{"formula": "BaPbSn2O6", "sg": "I-42m", "case": "scandium-on-tin substitution, 1 in 6", "xc": "PBE", "lattice parameter along the a axis [angstrom]": 5.843, "unit-cell edge length c [angstrom]": 8.406, "mean dopant–neighbour distance over the 6 closest atoms [angstrom]": 2.123, "atomic volume change ΔΩ/Ω0 [%]": -0.129}
{"formula": "RbLiTa2O6", "sg": "Pmm2", "case": "fluorine-on-oxygen substitution (next to 2 Ta), 8.33% F", "xc": "PBEsol", "lattice parameter along the a axis [angstrom]": 4.003, "lattice parameter b [angstrom]": 8.189, "unit-cell edge length c [angstrom]": 3.937, "mean dopant–neighbour distance over the 2 closest atoms [angstrom]": 2.238, "atomic volume change ΔΩ/Ω0 [%]": 1.160}
{"formula": "C15 ScIr2", "sg": "Fd-3m", "case": "Pt substituting for Ir, 25% Pt", "xc": "PBE", "lattice parameter along the a axis [angstrom]": 7.428, "mean dopant–neighbour distance over the 6 closest atoms [angstrom]": 2.625, "atomic volume change ΔΩ/Ω0 [%]": 0.979}
{"formula": "CaCN2", "sg": "C2/m", "case": "under -0.5% of biaxial strain in the (0001) plane", "xc": "PBEsol", "lattice parameter along the a axis [angstrom]": 6.312, "lattice parameter b [angstrom]": 3.645, "unit-cell edge length c [angstrom]": 5.369}
{"formula": "ordered In0.5Al0.5N", "sg": "I-42d", "xc": "PBE", "lattice parameter along the a axis [angstrom]": 4.745, "unit-cell edge length c [angstrom]": 9.276, "ρ [g/cm³]": 5.401, "avg. NN distance rNN [angstrom]": 1.980, "separation of the closest pair of atoms [angstrom]": 1.912}
{"formula": "TiGeSi", "sg": "Fdd2", "case": "zirconium-on-titanium substitution, 8.33% Zr", "xc": "r2SCAN", "lattice parameter along the a axis [angstrom]": 4.931, "lattice parameter b [angstrom]": 8.681, "unit-cell edge length c [angstrom]": 8.468, "mean dopant–neighbour distance over the 10 closest atoms [angstrom]": 2.791, "atomic volume change ΔΩ/Ω0 [%]": 1.475}
{"formula": "RuB2", "sg": "Pmmn", "case": "Au substituting for Ru, 1 in 8", "xc": "r2SCAN", "lattice parameter along the a axis [angstrom]": 2.901, "lattice parameter b [angstrom]": 4.683, "unit-cell edge length c [angstrom]": 4.061, "mean dopant–neighbour distance over the 8 closest atoms [angstrom]": 2.286, "atomic volume change ΔΩ/Ω0 [%]": 2.410}
{"formula": "Hf2PS2Cl", "sg": "Pm", "xc": "PBE+D3(BJ)", "lattice parameter along the a axis [angstrom]": 5.742, "lattice parameter b [angstrom]": 3.631, "unit-cell edge length c [angstrom]": 6.310, "ρ [g/cm³]": 6.154, "avg. NN distance rNN [angstrom]": 2.531, "β angle of the conventional unit cell [deg]": 90.50}
{"formula": "ZrVSe4", "sg": "Pc", "xc": "PBEsol", "lattice parameter along the a axis [angstrom]": 6.238, "lattice parameter b [angstrom]": 6.322, "unit-cell edge length c [angstrom]": 6.542, "ρ [g/cm³]": 5.977, "avg. NN distance rNN [angstrom]": 2.521, "β angle of the conventional unit cell [deg]": 99.42}
{"formula": "SiGe3N4O2", "sg": "P1", "case": "carbon-on-nitrogen substitution (site 2 of 4), 1 in 12", "xc": "PBE", "lattice parameter along the a axis [angstrom]": 5.144, "lattice parameter b [angstrom]": 5.495, "unit-cell edge length c [angstrom]": 5.472, "mean dopant–neighbour distance over the 3 closest atoms [angstrom]": 1.883, "atomic volume change ΔΩ/Ω0 [%]": 1.203}
{"formula": "vacancy-ordered double perovskite Rb2PdCl6", "sg": "Fm-3m", "case": "potassium-on-rubidium substitution, 1 in 8", "xc": "r2SCAN", "lattice parameter along the a axis [angstrom]": 9.917, "mean dopant–neighbour distance over the 12 closest atoms [angstrom]": 3.483, "atomic volume change ΔΩ/Ω0 [%]": -0.693}
{"formula": "TaS2", "sg": "R-3m", "xc": "PBE+D3(BJ)", "lattice parameter along the a axis [angstrom]": 3.330, "unit-cell edge length c [angstrom]": 17.81, "ρ [g/cm³]": 7.141, "avg. NN distance rNN [angstrom]": 2.467, "average interlayer spacing [angstrom]": 5.936, "observed": "TaS2 (trigonal): density 7.16 g/cm³ (powder, x-ray diffraction)"}
{"formula": "GaAlNAs", "sg": "P3m1", "case": "Mg substituting for Ga (3-fold site), 25% Mg", "xc": "PBE", "lattice parameter along the a axis [angstrom]": 3.574, "unit-cell edge length c [angstrom]": 12.40, "mean dopant–neighbour distance over the 3 closest atoms [angstrom]": 2.102, "atomic volume change ΔΩ/Ω0 [%]": 1.498}
{"formula": "TaV4Mo", "sg": "F-43m", "case": "niobium-on-vanadium substitution, 1 in 16", "xc": "PBEsol", "lattice parameter along the a axis [angstrom]": 7.028, "mean dopant–neighbour distance over the 6 closest atoms [angstrom]": 2.525, "atomic volume change ΔΩ/Ω0 [%]": 1.554}
{"formula": "HfMo2", "sg": "Fd-3m", "xc": "PBEsol", "lattice parameter along the a axis [angstrom]": 7.495, "observed": "a = 7.55 Å (diffraction)"}
{"formula": "Sn2S3Se", "sg": "Pm", "xc": "PBE+D3(BJ)", "lattice parameter along the a axis [angstrom]": 6.422, "lattice parameter b [angstrom]": 3.711, "unit-cell edge length c [angstrom]": 11.79, "ρ [g/cm³]": 4.877, "avg. NN distance rNN [angstrom]": 2.608, "β angle of the conventional unit cell [deg]": 90.35}
{"formula": "Zr4CN3", "sg": "R-3m", "case": "sulfur-on-nitrogen substitution (site 1 of 2), 16.7% S", "xc": "PBE", "lattice parameter along the a axis [angstrom]": 3.303, "unit-cell edge length c [angstrom]": 33.34, "mean dopant–neighbour distance over the 6 closest atoms [angstrom]": 2.683, "atomic volume change ΔΩ/Ω0 [%]": 5.708}
{"formula": "L12 LaSn3", "sg": "Pm-3m", "case": "strontium-on-lanthanum substitution, 1 in 8", "xc": "r2SCAN", "lattice parameter along the a axis [angstrom]": 4.807, "mean dopant–neighbour distance over the 12 closest atoms [angstrom]": 3.402, "atomic volume change ΔΩ/Ω0 [%]": 0.331}
{"formula": "Al2NP", "sg": "P3m1", "xc": "PBEsol", "lattice parameter along the a axis [angstrom]": 3.458, "unit-cell edge length c [angstrom]": 5.771, "ρ [g/cm³]": 2.749, "avg. NN distance rNN [angstrom]": 2.025, "average distance between each Al atom and its closest neighbour [angstrom]": 1.975}
{"formula": "Mn2FeSn", "sg": "Ama2", "xc": "PBE", "lattice parameter along the a axis [angstrom]": 4.295, "lattice parameter b [angstrom]": 9.431, "unit-cell edge length c [angstrom]": 5.443, "ρ [g/cm³]": 8.570, "avg. NN distance rNN [angstrom]": 2.514, "separation of the closest pair of atoms [angstrom]": 2.439}
{"formula": "Al2GeI2", "case": "antimony-on-germanium substitution in a sheet, 1 in 7", "xc": "PBE", "lattice parameter along the a axis [angstrom]": 3.954, "thickness t measured between outermost atomic centres [angstrom]": 6.619, "mean dopant–neighbour distance over the 6 closest atoms [angstrom]": 2.856, "per-atom area change ΔA/A0 [%]": 1.495}
{"formula": "GeSb2Se4", "sg": "R3m", "case": "Al substituting for Ge, 1 in 4", "xc": "rev-vdW-DF2", "lattice parameter along the a axis [angstrom]": 4.019, "unit-cell edge length c [angstrom]": 38.72, "mean dopant–neighbour distance over the 3 closest atoms [angstrom]": 2.506, "atomic volume change ΔΩ/Ω0 [%]": -0.698}
{"formula": "Ge6SiC", "sg": "P3m1", "case": "In substituting for Ge (site 3 of 6), 1 in 24", "xc": "PBEsol", "lattice parameter along the a axis [angstrom]": 3.802, "unit-cell edge length c [angstrom]": 12.72, "mean dopant–neighbour distance over the 4 closest atoms [angstrom]": 2.529, "atomic volume change ΔΩ/Ω0 [%]": 1.289}
{"formula": "Zn2GaAl3O8", "sg": "R-3m", "xc": "PBE", "lattice parameter along the a axis [angstrom]": 5.810, "unit-cell edge length c [angstrom]": 14.40}
{"formula": "white tin (Sn)", "case": "lead on a lattice site, 6.25% Pb", "xc": "PBEsol", "lattice parameter along the a axis [angstrom]": 5.872, "unit-cell edge length c [angstrom]": 3.158, "mean dopant–neighbour distance over the 6 closest atoms [angstrom]": 3.147, "atomic volume change ΔΩ/Ω0 [%]": 1.305}
{"formula": "ZnSiO3", "sg": "C2/m", "xc": "PBE", "lattice parameter along the a axis [angstrom]": 17.50, "lattice parameter b [angstrom]": 2.900, "unit-cell edge length c [angstrom]": 5.442}
{"formula": "MoCrS2Se2", "sg": "P3m1", "xc": "rev-vdW-DF2", "lattice parameter along the a axis [angstrom]": 3.183, "unit-cell edge length c [angstrom]": 12.63}
{"formula": "CdHg2Te3", "sg": "Cm", "case": "bismuth-on-cadmium substitution, 1 in 5", "xc": "PBEsol", "lattice parameter along the a axis [angstrom]": 8.027, "lattice parameter b [angstrom]": 13.87, "unit-cell edge length c [angstrom]": 4.657, "mean dopant–neighbour distance over the 4 closest atoms [angstrom]": 3.028, "atomic volume change ΔΩ/Ω0 [%]": 2.370}
{"formula": "HfMoC2", "sg": "P-3m1", "case": "niobium-on-hafnium substitution, 1 in 9", "xc": "PBE", "lattice parameter along the a axis [angstrom]": 3.140, "unit-cell edge length c [angstrom]": 5.556, "mean dopant–neighbour distance over the 6 closest atoms [angstrom]": 2.308, "atomic volume change ΔΩ/Ω0 [%]": -0.696}
{"formula": "GaAl5P3As3", "sg": "P1", "case": "selenium-on-arsenic substitution (site 2 of 3), 1 in 6", "xc": "PBE", "lattice parameter along the a axis [angstrom]": 3.973, "lattice parameter b [angstrom]": 6.917, "unit-cell edge length c [angstrom]": 10.46, "mean dopant–neighbour distance over the 4 closest atoms [angstrom]": 2.570, "atomic volume change ΔΩ/Ω0 [%]": 0.263}
{"formula": "Sc4Y3N7", "sg": "C2/m", "case": "manganese-on-scandium substitution (site 1 of 2), 1 in 12", "xc": "PBEsol", "lattice parameter along the a axis [angstrom]": 10.83, "lattice parameter b [angstrom]": 3.280, "unit-cell edge length c [angstrom]": 9.786, "mean dopant–neighbour distance over the 6 closest atoms [angstrom]": 2.174, "atomic volume change ΔΩ/Ω0 [%]": -1.419}
{"formula": "CaNi4PbSi2", "sg": "P-6m2", "case": "copper-on-nickel substitution (7-fold site), 1 in 16", "xc": "PBEsol", "lattice parameter along the a axis [angstrom]": 3.903, "unit-cell edge length c [angstrom]": 9.459, "mean dopant–neighbour distance over the 7 closest atoms [angstrom]": 2.476, "atomic volume change ΔΩ/Ω0 [%]": 0.425}